Calculated properties

Ti2ZrBa3O9 in Amm2, #38 (-1% (001) biaxial strain) was studied in PET-OMat-S+D3(BJ) (machine-learned potential), where its ΔE vs. the undeformed cell equals 2.853 meV atom⁻¹ and its average in-plane stress (σ_xx + σ_yy)/2 (tensile > 0) equals -3.424 GPa. Within DFT (r2SCAN), NbCo2 in P63/mmc (+1.6% biaxial strain in the (0001) plane, other dimensions held) is found to have a magnetic moment of 1.14 μ_B/atom. Within DFT (PBEsol), Zn5Mg3S6Se2 in P3m1, #156 (lattice parameters set to Cd3Zn5S6Se2 values) is found to have a conduction-band effective mass of 0.18 m_e. Mo5Ru3Ni2 in Cm (at 2.5 GPa) was studied in DFT (r2SCAN), where its density of states N(E) averaged over approximately E_F ± 0.2 eV equals 0.890 states/eV per atom. Within vdW-DF-C09, InIrNbLi in F-43m, #216 is found to have an elastic modulus C44 of 107.2 GPa, a Poisson's ratio (Voigt–Reuss–Hill average) of 0.308, a longitudinal wave velocity of the polycrystalline aggregate of 5.124 km/s, a speed of sound (shear waves, polycrystal) of 2.699 km/s and a Debye characteristic temperature from elastic data of 358.5 K. Ga2AgMg6 in P-62m, #189 (lattice parameters set to Mg6CuGa2 values) was studied in DFT (LDA), where its calculated E_gap equals 0.00 eV. Within MACE-MPA-0 (machine-learned potential), Mn5Co6Si in Immm (+4.5% biaxial strain in the (001) plane, other dimensions held) is found to have a ΔE vs. the undeformed cell of 56.92 meV atom⁻¹ and an average in-plane stress (σ_xx + σ_yy)/2 (tensile > 0) of 15.68 GPa. Within DFT (PBEsol), SnPd3 in Fm-3m, #225 is found to have a density of states N(E) averaged over approximately E_F ± 0.2 eV of 0.421 states/eV per atom and an average v_F of 8.280 10⁵ m/s. Within DFT (PBEsol), Ni5CoFe2 in Pmmm, #47 (+2.4% [001] uniaxial strain) is found to have a V/N of 10.7 Å³ per atom. Ni2PtCoRu2 in P4mm, #99 was studied in PET-OMat-S (machine-learned potential), where its V/N equals 12.6 Å³ per atom. ZnCu2SiSSe3 in Cm, #8 was studied in hybrid DFT (HSE06), where its threshold energy for strong absorption (10 per micrometer) equals 2.884 eV, its 589 nm reflectivity equals 24.17 %, its real part of the complex refractive index at 589 nm equals 2.924, its optical constant k at λ = 589 nm equals 0.163, its real part of the complex refractive index at 193 nm equals 2.506 and its optical constant k at λ = 193 nm equals 1.618. Cr2B in I4/mcm (+1% biaxial strain in the (001) plane) was studied in MS-PBEl, where its density of states N(E) averaged over approximately E_F ± 0.2 eV equals 0.746 states/eV per atom, its ΔE vs. the undeformed cell equals 3.035 meV atom⁻¹ and its average in-plane stress (σ_xx + σ_yy)/2 (tensile > 0) equals 5.355 GPa. Within rVV10, C6H4Br2S in P21/c, #14 is found to have a direction-averaged hole mass m_h (harmonic mean) of 2.138 m_e. RhIrMnV in Pmmm, #47 (+4.5% (001) biaxial strain) was studied in v2-sregTM (remark: doubtful), where its magnetic moment equals 0.40 μ_B/atom. Cd2ScPd3 in P4/mmm was studied in vdW-DF-C09, where its ΔE_f equals -0.66 eV/atom. Within DFT (PBEsol), MoTi6Nb in P4/mmm, #123 is found to have a mass per unit volume of 6.079 g/cm3, an avg. NN distance r_NN of 2.740 Å, a lattice parameter a of 4.494 Å, a cell parameter along the c axis of 6.437 Å and a Ti-site bond length averaged over the 8 nearest neighbours of 2.765 Å. HfCe2O6 in P-3m1, #164 (-3% [0001] uniaxial strain) was studied in DFT (PBEsol) (remark: doubtful: the result may have an error that comes from the set-up or the analysis), where its conduction-band effective mass equals 4.69 m_e. Within MEAM (force field), Mn4Ni5 in I4/mmm (remark: not the ground state; without LO-TO splitting) is found to have a maximum zone-center phonon frequency (no LO-TO splitting) of 252 cm-1. Within hybrid DFT (HSE06), Hg2Mn3MgTe6 in C2, #5 is found to have a calculated E_gap of 1.32 eV. In experiments on C4H2N4S4 (C2/c) at ambient pressure, the volume is 15.05 Å³/atom (291 K, diffraction). C4H2N4S4 in C2/c, #15 (under 4.5 GPa) was studied in r2SCAN+D3(BJ), where its V/N equals 11.9 Å³ per atom. Within DFT (LDA), Pt2GeSn in Fdd2, #43 (remark: doubtful: it includes the strain energy of another functional's geometry) is found to have a ΔE_f of -0.53 eV/atom. Within rVV10, beta-KrF2 in P42/mnm, #136 (under 8 GPa) (remark: without LO-TO splitting) is found to have a maximum zone-center phonon frequency (no LO-TO splitting) of 532 cm-1. Within PET-OMat-S (machine-learned potential), Mn4P3 in C2/m, #12 (remark: without LO-TO splitting) is found to have a maximum zone-center phonon frequency (no LO-TO splitting) of 468 cm-1. Hf6NO in R-3 was studied in DFT (PBEsol), where its density of states N(E) averaged over approximately E_F ± 0.2 eV equals 0.501 states/eV per atom, its modulus of rigidity (Hill average) equals 85.83 GPa, its polycrystalline Young's modulus (Hill) equals 218.2 GPa, its elastic modulus C11 equals 266.8 GPa, its elastic modulus C12 equals 106.8 GPa and its elastic modulus C13 equals 105.8 GPa. Within DFT (r2SCAN), Bi2Ir2O7 in Fd-3m (+0.75% biaxial strain in the (111) plane) is found to have a 589 nm reflectivity of 11.36 %, a real part of the complex refractive index at 589 nm of 1.948, an optical constant k at λ = 589 nm of 0.317, a real part of the complex refractive index at 193 nm of 1.695 and an optical constant k at λ = 193 nm of 1.870. Sc2C3N6 in R-3c, #167 (under 10 GPa) was studied in DFT (r2SCAN), where its V/N equals 11.9 Å³ per atom. thortveitite-type In2Si2O7 (+2% [001] uniaxial strain) was studied in optB88-vdW, where its calculated E_gap equals 2.88 eV. Hg3Zn2Te5 in I-4m2, #119 was studied in PET-OMat-S+D3(BJ) (machine-learned potential), where its minimum optical phonon frequency ω_min at the Γ point (imaginary modes negative) equals 16.40 cm-1. Ge4SSeTe2 in C2/m was studied in DFT (r2SCAN) (remark: doubtful: the gap is so narrow that the bands may be inverted), where its direction-averaged hole mass m_h (harmonic mean) equals 0.027 m_e. Within DFT (PBEsol), Al4InPt5 in P4/mmm, #123 is found to have a calculated E_gap of 0.00 eV. Ni2WTiSi4 in P2/m, #10 was studied in PET-OMat-S (machine-learned potential) (remark: without LO-TO splitting), where its maximum zone-center phonon frequency (no LO-TO splitting) equals 423 cm-1. When GaAuCa (Pnma) is measured, the volume is 21.31 Å³/atom (diffraction). GaAuCa in Pnma, #62 was studied in DFT (PBEsol), where its V/N equals 20.9 Å³ per atom.